formula	symmetry	measured	theory	cell volume per atom [Å³ per atom]
SnGe2Se3	Cm	-	LDA	23.0
2H-WS2	-	volume = 17.68 Å³/atom (diffraction)	rev-vdW-DF2	18.0
MoTaS2Te2	Cm	-	PBE+D3(BJ)	21.4
ZrC	Immm	ZrC (Fm-3m): volume = 12.98 Å³/atom (298 K, diffraction)	SevenNet-0 (machine-learned potential)	13.2
Hg2TeSe	P-4m2	-	LDA	31.0
ScInAlGaO6	R3	-	PBE	10.8
ZnBe3O4	Amm2	-	SevenNet-0 (machine-learned potential)	8.6
Ga2In2As3Sb	Cm	-	PBEsol	26.9
GeSiC2	R3m	-	PET-OMAD-S (machine-learned potential)	11.5
TiNbS4	Pmn2_1	-	r²SCAN	19.5
La2Ni4Zn3Ge3	P6/mmm	-	PBEsol	16.0
tetragonal LaOBiS2	-	-	PBE+D3(BJ)	22.5